First-principles data

BEEF-vdW gives AgTi$_2$ (space group I4/mmm) a computed bandgap of 0.00 eV.
DFT-r2SCAN gives CdSe (space group R3m) (at the lattice parameters of CdS) a computed smallest direct gap of 1.361 eV. In experiments on unstrained CdSe (hexagonal, P63mc), the band gap is 1.8 eV.
DFT-r2SCAN gives Sb$_2$SO$_6$ (space group C2/c) (ε$_{biax}$ = -0.75% in the (010) plane) an E$_{strained}$ − E$_{unstrained}$ of 0.257 meV per atom and a half-trace of the in-plane stress tensor (compression negative) of -0.397 GPa.
DFT (LDA) gives Fe$_2$Ba$_2$OS$_2$F$_2$ (space group I4/mmm) a magnetic moment per atom of 0.84 μB/atom.
HSE12 predicts that Ta$_3$V (space group P4/mmm) (at the lattice parameters of VW$_3$) has a computed bandgap of 0.00 eV.
DFT-r2SCAN gives LaAuAl6 (space group P4/mmm) a computed bandgap of 0.00 eV.
DFT-HSE06 gives Sn$_2$ScLiO$_6$ (space group R3) (+2.4% strain along [0001], no Poisson relaxation) a nearest-neighbor distance averaged over all atoms of 2.047 Å, a shortest bond length from Li to its first coordination sphere of 2.058 Å and a distance from lithium to the furthest atom in its first coordination sphere of 2.058 Å.
DFT-PBEsol gives AlScSrTeSe$_3$ (space group Aem2) a transverse elastic wave velocity in the polycrystal of 1.855 km s⁻¹ and a Debye temperature derived from elastic moduli of 202.2 K.
SevenNet-l3i5 (machine-learned potential) gives BaMg2AgZn (space group I4mm) (remark: without LO-TO splitting) a highest optical phonon frequency at Γ of 186 cm-1.
DFT-PBEsol gives MoW$_2$ (space group Cmmm) a density of states within about 0.2 eV of the Fermi energy of 0.500 states/eV per atom.
r2SCAN+D3(BJ) predicts that ordered Hf$_{0.5}$Zr$_{0.5}$SeTe (space group P$\bar{3}$m1) (ε$_{biax}$ = +0.5% in the (0001) plane) has a density of states within about 0.2 eV of the Fermi energy of 0.196 states/eV per atom, an E$_{strained}$ − E$_{unstrained}$ of 0.555 meV per atom and a half-trace of the in-plane stress tensor (compression negative) of 0.546 GPa.
DFT-HSE06 gives Pd2InGa (space group P4/mmm) a lowest zone-centre optic mode frequency (negative when imaginary) of 72.91 cm-1.
WC predicts that ScPdAuSn (space group F-43m) (on the lattice of ScPdCuSn) has a density of states within about 0.2 eV of the Fermi energy of 0.389 states/eV per atom and a ⟨v$_F$⟩ of 6.378 10⁵ m/s.
HSEsol predicts that GaZn$_2$YMg (space group I$\bar{4}$m2) has a V/N of 19.0 Å^3/atom.
DFT-PBEsol predicts that Ga$_2$AlCo$_2$Ir (space group I4mm) has a density of states within about 0.4 eV of the Fermi energy of 0.439 states/eV per atom, a spin polarization around the Fermi energy of 10.61 %, a G$_H$ of 98.32 GPa, a modulus of elasticity (Hill average) of 255.5 GPa, an ω$_{max}$(Γ) of the simulation cell of 356.4 cm-1 and a largest local spin magnetic moment μ$_{spin}$ of 0.264 μ_B.
DFT-HSE06 predicts that ScAlN2 (space group R3m) (at 3 GPa) has a computed smallest direct gap of 4.397 eV.
GW (G₀W₀@r2SCAN) gives ordered MgSe$_{0.5}$Te$_{0.5}$ (space group I$\bar{4}$2d) a computed smallest direct gap of 3.962 eV.
DFT-HSE06 gives NiW$_2$Ta$_3$ (space group P4/mmm) a density of states within about 0.2 eV of the Fermi energy of 0.684 states/eV per atom, a G$_H$ of 63.77 GPa, a modulus of elasticity (Hill average) of 175.8 GPa, an elastic modulus C$_{11}$ of 349.8 GPa, an elastic modulus C$_{12}$ of 227.9 GPa and an elastic modulus C$_{13}$ of 155.5 GPa.
PET-OMat-S (machine-learned potential) gives CdAg$_2$GeSe$_3$Te (space group Cm) a V/N of 28.7 Å^3/atom.
DFT-r2SCAN gives MnSb2 (space group I4/mcm) a magnetic moment per atom of 1.14 μB/atom.
DFT-r2SCAN predicts that CaPt$_{2}$ScTa (space group I$\bar{4}$m2, tetragonal) has a density of states within about 0.2 eV of the Fermi energy of 0.508 states/eV per atom, a Drude plasma energy ħω_p averaged over directions of 2.848 eV, an in-plane Drude plasma frequency of 2.785 eV, a Drude plasma energy ħω_p along the c axis of 2.970 eV, a (ρλ)_avg over directions of 23.89 10⁻¹⁶ Ω m² and a ρλ figure of merit for basal-plane transport of 26.76 10⁻¹⁶ Ω m².
DFT-r2SCAN predicts that Cu$_2$AgPd$_3$ (space group P$\bar{3}$m1) (shear strain of +1.2% between the [11$\bar{2}$0] and [0001] directions) has a nearest-neighbor distance averaged over all atoms of 2.624 Å, a shortest bond length from Cu to its first coordination sphere of 2.596 Å and a distance from copper to the furthest atom in its first coordination sphere of 2.754 Å.
DFT-r2SCAN predicts that AlY$_2$ScO$_6$ (space group C2/m) has a V/N of 11.3 Å^3/atom.
DFT-HSE06 gives PdNiMg$_2$ (space group Fm$\bar{3}$m) (remark: doubtful: a missing or small moment may come from starting with too little spin, or none; without LO-TO splitting) a highest optical phonon frequency at Γ of 302 cm-1.
DFT-PBEsol predicts that Pd$_2$CaAs$_3$P (space group Imm2) (remark: doubtful: the cell and its end members may not have kept one structure) has a ΔE$_{mix}$ vs. I4/mmm CaPd$_2$P$_4$ and I4/mmm CaPd$_2$As$_4$ of 12.02 meV per atom.
DFT-r2SCAN predicts that BiCaBO$_4$ (space group C2/m) has a mean separation ⟨d⟩ between boron and its 3 closest neighbors of 1.377 Å.
MS0 predicts that MoNbTiGe (space group P4mm) has a V/N of 16.0 Å^3/atom.
PET-OMAD-S (machine-learned potential) gives In$_4$N$_3$P (space group Cm) a heat of formation of 0.07 eV atom⁻¹.
DFT-r2SCAN predicts that InRbS$_2$ (space group I4/mcm) has a V/N of 27.7 Å^3/atom. In experiments on InRbS2 (C2/c), the volume is 29.33 Å³/atom (diffraction).
HISS gives Mg4LaSi3 (space group P4/mmm) a computed bandgap of 0.00 eV.
AM05 predicts that CsPbInCl6 (space group P312) (remark: without LO-TO splitting) has a highest optical phonon frequency at Γ of 251 cm-1.
DFT-HSE06 gives Al$_2$Mg$_6$N (space group Fm$\bar{3}$m) (at the lattice parameters of Mg$_6$In$_2$N) (remark: without LO-TO splitting) a highest optical phonon frequency at Γ of 434 cm-1.